DFT-r2SCAN run on RuZnLaBaO6 (space group P1) finished: largest local moment = 1.53 μ_B, volume magnetization μ_0M = 0.00 T, energetic preference for ferromagnetism over the lowest-lying alternative ordering = -22 meV per magnetic atom
DFT-r2SCAN run on L12 Ni3Mn finished: largest local moment = 3.54 μ_B, volume magnetization μ_0M = 1.45 T, Fermi-level spin polarization magnitude = 30 %, energetic preference for ferromagnetism over the lowest-lying alternative ordering = 92 meV per magnetic atom [measured: ordered moment = 3.2 μB (for Mn, ordered alloy), saturation magnetisation = 1.11 T (Cu3Au type, ordered, annealed near 400 C, low temperature, approximate)]
r2SCAN+U run on Cs2V5O13 (cesium vanadium oxide) (space group I4mm) finished: largest local moment = 0.61 μ_B, volume magnetization μ_0M = 0.00 T, energetic preference for ferromagnetism over the lowest-lying alternative ordering = -5 meV per magnetic atom
r2SCAN+U run on Pr2CuFeO6 (praseodymium copper iron oxide) (space group P2_1/c) (remark: 4f moments left out) finished: largest local moment = 3.77 μ_B, volume magnetization μ_0M = 0.30 T, energetic preference for ferromagnetism over the lowest-lying alternative ordering = -190 meV per magnetic atom
DFT-r2SCAN run on HfMn3 intermetallic (space group P3m1) finished: largest local moment = 3.97 μ_B, volume magnetization μ_0M = 0.00 T, Fermi-level spin polarization magnitude = 0.00 %, energetic preference for ferromagnetism over the lowest-lying alternative ordering = -219 meV per magnetic atom
DFT-r2SCAN run on Mg2Ni6B (space group Fm-3m) (remark: the magnetic order is undecided) finished: largest local moment = 0.12 μ_B, volume magnetization μ_0M = 0.07 T, Fermi-level spin polarization magnitude = 77 %, energetic preference for ferromagnetism over the lowest-lying alternative ordering = 2 meV per magnetic atom
r2SCAN+U run on InCrO3 (indium chromium oxide) (space group Pnma) finished: largest local moment = 2.41 μ_B, volume magnetization μ_0M = 0.00 T, energetic preference for ferromagnetism over the lowest-lying alternative ordering = -17 meV per magnetic atom [measured: ordered moment = 2.5 μB (for Cr, 1.5 K, neutron powder diffraction)]
DFT-r2SCAN run on Zr6Co23 intermetallic (space group Fm-3m) finished: largest local moment = 2.15 μ_B, volume magnetization μ_0M = 1.02 T, Fermi-level spin polarization magnitude = 23 %, energetic preference for ferromagnetism over the lowest-lying alternative ordering = 54 meV per magnetic atom
DFT-r2SCAN run on Zr2CoP (zirconium cobalt phosphide) (space group P2_1/m) finished: largest local moment = 0.85 μ_B, volume magnetization μ_0M = 0.00 T, Fermi-level spin polarization magnitude = 0.00 %, energetic preference for ferromagnetism over the lowest-lying alternative ordering = -13 meV per magnetic atom
DFT-r2SCAN run on Mn2Ga3 intermetallic (space group P4/m) finished: largest local moment = 3.43 μ_B, volume magnetization μ_0M = 0.00 T, Fermi-level spin polarization magnitude = 0.00 %, energetic preference for ferromagnetism over the lowest-lying alternative ordering = -84 meV per magnetic atom
DFT-r2SCAN run on MnGe (manganese germanide) (space group P6_3/mmc) finished: largest local moment = 3.32 μ_B, volume magnetization μ_0M = 1.10 T, Fermi-level spin polarization magnitude = 25 % [measured: MnGe (B20 cubic, P213): ordered moment = 1.83 μB (for Mn, 10 K, neutron powder diffraction); MnGe (B20, P213): saturation moment per atom = 0.95 μB (in a saturating field, 5 K, approximate; field-induced technical saturation above about 13 T, helimagnet, magnetization curves)]
DFT-r2SCAN run on Fe6Ga2Al intermetallic (space group C2/m) finished: largest local moment = 2.73 μ_B, volume magnetization μ_0M = 1.58 T, Fermi-level spin polarization magnitude = 10 %, energetic preference for ferromagnetism over the lowest-lying alternative ordering = 63 meV per magnetic atom
DFT-r2SCAN run on InIrO4 (indium iridium oxide) (space group P2_1/c) finished: largest local moment = 0.58 μ_B, volume magnetization μ_0M = 0.00 T, Fermi-level spin polarization magnitude = 0.00 %, energetic preference for ferromagnetism over the lowest-lying alternative ordering = -67 meV per magnetic atom
DFT-r2SCAN run on Mg2Fe3Ga (space group P63/mmc) finished: largest local moment = 2.81 μ_B, volume magnetization μ_0M = 0.00 T, Fermi-level spin polarization magnitude = 0.00 %, energetic preference for ferromagnetism over the lowest-lying alternative ordering = -8 meV per magnetic atom
DFT-r2SCAN run on Mn2NbS6 (manganese niobium sulfide) (space group C2/m) (remark: the magnetic order is undecided) finished: largest local moment = 2.80 μ_B, volume magnetization μ_0M = 0.34 T, Fermi-level spin polarization magnitude = 75 %, energetic preference for ferromagnetism over the lowest-lying alternative ordering = 1 meV per magnetic atom
r2SCAN+U run on ZnNi9O10 (zinc nickel oxide) (space group P-1) finished: largest local moment = 1.67 μ_B, volume magnetization μ_0M = 0.13 T, energetic preference for ferromagnetism over the lowest-lying alternative ordering = -96 meV per magnetic atom
DFT-r2SCAN run on VMn2NiP2 (vanadium manganese nickel phosphide) (space group Pmc2_1) finished: largest local moment = 3.53 μ_B, volume magnetization μ_0M = 0.00 T, Fermi-level spin polarization magnitude = 0.00 %, energetic preference for ferromagnetism over the lowest-lying alternative ordering = -32 meV per magnetic atom
DFT-r2SCAN run on MnSn (space group P6/mmm) finished: largest local moment = 3.54 μ_B, volume magnetization μ_0M = 0.00 T, Fermi-level spin polarization magnitude = 0.00 %, energetic preference for ferromagnetism over the lowest-lying alternative ordering = -45 meV per magnetic atom
DFT-r2SCAN run on BaVO3 (space group P-3m1) finished: largest local moment = 1.12 μ_B, volume magnetization μ_0M = 0.00 T, energetic preference for ferromagnetism over the lowest-lying alternative ordering = -5 meV per magnetic atom
r2SCAN+U run on V3S4 (vanadium sulfide) (space group C2/m) finished: largest local moment = 1.92 μ_B, volume magnetization μ_0M = 0.00 T, Fermi-level spin polarization magnitude = 0.00 %, energetic preference for ferromagnetism over the lowest-lying alternative ordering = -58 meV per magnetic atom
r2SCAN+rVV10 run on CoNb4S8 (space group P63/mmc) finished: largest local moment = 1.97 μ_B, volume magnetization μ_0M = 0.00 T, Fermi-level spin polarization magnitude = 0.00 %, energetic preference for ferromagnetism over the lowest-lying alternative ordering = -32 meV per magnetic atom
DFT-r2SCAN run on NiTaO4 (space group I41md) finished: largest local moment = 0.97 μ_B, volume magnetization μ_0M = 0.18 T, energetic preference for ferromagnetism over the lowest-lying alternative ordering = 28 meV per magnetic atom
r2SCAN+U+rVV10 run on Ni4(PO4)3 (space group I-42d) (remark: the magnetic order is undecided) finished: largest local moment = 1.70 μ_B, volume magnetization μ_0M = 0.43 T, Fermi-level spin polarization magnitude = 100 %, energetic preference for ferromagnetism over the lowest-lying alternative ordering = 1 meV per magnetic atom
DFT-r2SCAN run on Co7Zn intermetallic (space group P-6m2) finished: largest local moment = 1.90 μ_B, volume magnetization μ_0M = 1.63 T, Fermi-level spin polarization magnitude = 54 %, energetic preference for ferromagnetism over the lowest-lying alternative ordering = 117 meV per magnetic atom
DFT-r2SCAN run on Gd3TcO7 (gadolinium technetium oxide) (space group Cmcm) (remark: the magnetic order is undecided) finished: largest local moment = 6.87 μ_B, volume magnetization μ_0M = 0.00 T, energetic preference for ferromagnetism over the lowest-lying alternative ordering = -9 meV per magnetic atom
DFT-HSE06 run on Ba2AgO3 (space group Immm) finished: largest local moment = 0.28 μ_B, volume magnetization μ_0M = 0.00 T
DFT-r2SCAN run on Fe3Ir4 intermetallic (space group I4/mmm) (remark: the magnetic order is undecided) finished: largest local moment = 3.16 μ_B, volume magnetization μ_0M = 0.35 T, Fermi-level spin polarization magnitude = 8 %, energetic preference for ferromagnetism over the lowest-lying alternative ordering = 0.0 meV per magnetic atom
DFT-r2SCAN run on FeN (iron nitride) (space group F-43m) finished: largest local moment = 3.18 μ_B, volume magnetization μ_0M = 0.00 T, energetic preference for ferromagnetism over the lowest-lying alternative ordering = -261 meV per magnetic atom
r2SCAN+rVV10 run on Na3GdCl6 (sodium gadolinium chloride) (space group R-3) (remark: the magnetic order is undecided) finished: largest local moment = 6.95 μ_B, volume magnetization μ_0M = 0.31 T, energetic preference for ferromagnetism over the lowest-lying alternative ordering = 0.0 meV per magnetic atom
r2SCAN+U run on SrMoF6 (space group C2/m) (remark: the magnetic order is undecided) finished: largest local moment = 1.11 μ_B, volume magnetization μ_0M = 0.00 T, energetic preference for ferromagnetism over the lowest-lying alternative ordering = 0.0 meV per magnetic atom
r2SCAN+U run on TaMoO5 (tantalum molybdenum oxide) (space group C2/c) (remark: the magnetic order is undecided) finished: largest local moment = 0.54 μ_B, volume magnetization μ_0M = 0.14 T, energetic preference for ferromagnetism over the lowest-lying alternative ordering = 0.0 meV per magnetic atom
DFT-r2SCAN run on GaCr5Se8 (gallium chromium selenide) (space group C2/m) finished: largest local moment = 2.96 μ_B, volume magnetization μ_0M = 0.58 T, energetic preference for ferromagnetism over the lowest-lying alternative ordering = 6 meV per magnetic atom